DFT results

Sr4La4Al6WSiO24 in R3, no. 146 was studied in hybrid DFT (HSE06), where its calculated E_gap equals 3.77 eV.

B22P3Se4 in P-3m1, no. 164 was studied in hybrid DFT (HSE06), where its calculated E_gap equals 3.33 eV.

Within OFR2, Mn2OsN in P-6m2, no. 187 is found to have a calculated E_gap of 0.00 eV.

Within hybrid DFT (HSE06), MgZnGe2As4 in I-4, no. 82 is found to have a calculated E_gap of 1.15 eV.

Within hybrid DFT (HSE06), ScNb3O6 in P6322, no. 182 is found to have a calculated E_gap of 2.05 eV.

Within hybrid DFT (HSE06), silicon carbide (SiC) in Pbca, no. 61 is found to have a calculated E_gap of 3.28 eV. In the lab, SiC (3C) shows a band gap of 2.3 eV (indirect; same value listed for 0 K and room temperature).

PbInTeI in R3m was studied in hybrid DFT (HSE06), where its calculated E_gap equals 0.71 eV.

Within hybrid DFT (HSE06), Ta2VWSe6 in P6322, no. 182 is found to have a calculated E_gap of 1.13 eV.

K5InSe4 in Pbca, no. 61 was studied in hybrid DFT (HSE06), where its calculated E_gap equals 2.83 eV.

LaNb2B6 in Cmmm, no. 65 was studied in DFT (r2SCAN), where its calculated E_gap equals 0.00 eV.

Within hybrid DFT (HSE06), cesium fluoride (CsF) in P63/mmc, no. 194 is found to have a calculated E_gap of 7.24 eV. When CsF (Fm-3m) is measured, the band gap is 9.9 eV.

Within DD-r2SCANH with spin-orbit coupling, Cs2Ag2Cu2TaVTe8 in P2, no. 3 is found to have a calculated E_gap of 1.47 eV.

2H-molybdenum diselenide was studied in hybrid DFT (HSE06), where its calculated E_gap equals 1.39 eV. When it is measured, the band gap is 1.1 eV (2H, indirect).

Within hybrid DFT (HSE06), Ge2SeS in P21/m is found to have a calculated E_gap of 1.54 eV. In the lab, Ge2SeS (alloy, Pnma) shows a band gap of 1.28 eV (optical absorption).

Cs2Ge2O3 in I213, no. 199 was studied in TASK, where its calculated E_gap equals 2.82 eV.

Within r2SCANh, ordered Mg0.5Zn0.5O in P3m1, no. 156 is found to have a calculated E_gap of 2.85 eV. When Mg0.5Zn0.5O (alloy) is measured, the band gap is 4.5 eV (film, metastable solid solution).